Simulation summary

compound & symmetry & case & theory & remark & result & experiment \\
\hline
N-diniobium pentoxide & - & -2.4% isotropic strain within the (001) plane & HSE06 & - & theoretical band gap 3.37 eV & unstrained Nb2O5 (U3O8 type): band gap 3.3 eV \\
Al1 As3 Ga4 N2 & R3m & +2% isotropic strain within the (0001) plane & r2SCAN & - & strain component in the direction normal to (0001) -0.951 % & - \\
La1 Na1 O6 Ru2 & P4/mmm & - & SevenNet-l3i5 (machine-learned potential) & - & Voigt–Reuss–Hill shear modulus 45.08 GPa; Hill-averaged Young's modulus 124.2 GPa; C11 270.4 GPa; C12 93.72 GPa; C13 135.8 GPa; C33 248.0 GPa & - \\
N4 Sc2 Ti3 & P-3m1 & (0001) biaxial strain, ε_∥ = +2%, ε_⊥ = 0 & LDA & - & theoretical band gap 0.00 eV & - \\
Ni7Ir & P4/mmm & - & PBEsol+DMFT & - & theoretical band gap 0.00 eV & - \\
Er1 I1 Se1 & Pmmn & (001) biaxial strain, ε_∥ = +1%, ε_⊥ = 0 & HSE06+D3(BJ) & not the ground state; doubtful & theoretical band gap 2.92 eV & - \\
Ca1 Mn2 O5 & Pmmn & - & HSE06 & not the ground state & maximum spin magnetic moment on a single atom 2.856 μB & - \\
Co1 Ir2 Pd1 Si2 & P3m1 & -2% isotropic strain within the (0001) plane & PET-OMat-S (machine-learned potential) & - & V/N 13.2 Å³/atom & - \\
KH2PO3S & Cm & +1% biaxial strain in the (001) plane & LAK & - & V/N 14.3 Å³/atom & unstrained KH2PO3S (Cm): volume 14.40 Å³/atom (293 K, diffraction) \\
Ba6Ni5O15 & R32 & at 6 GPa & PBEsol+DMFT & - & theoretical band gap 0.78 eV & - \\
Mo17O47 & P2/m & - & PBEsol & - & electronic density of states near the Fermi level (within about 0.4 eV) 0.214 states/eV per atom & - \\
HfAuZn4 & P6/mmm & -2.4% uniaxial strain along [0001] & OFR2 & - & electronic density of states near the Fermi level (within about 0.2 eV) 0.342 states/eV per atom & - \\
molybdenum iron boride & P4/mbm & +1.6% isotropic strain within the (110) plane & PBEsol & - & magnetic moment 0.36 μB per atom & - \\
Al1 Gd2 Rh3 & R-3m & at 5 gigapascals & rVV10+U & - & electronic density of states near the Fermi level (within about 0.2 eV) 0.459 states/eV per atom; DOS spin polarization near E_F 12.88 %; maximum spin magnetic moment on a single atom 7.132 μB & - \\
As1 Ca1 Cu1 F1 & P4/nmm & - & MS1 & - & electronic density of states near the Fermi level (within about 0.2 eV) 0.300 states/eV per atom & - \\
Al5 S4 Si1 & I4/m & - & HSE06 & doubtful: this method may have relaxed the cell to another structure than the given one & V/N 18.4 Å³/atom & - \\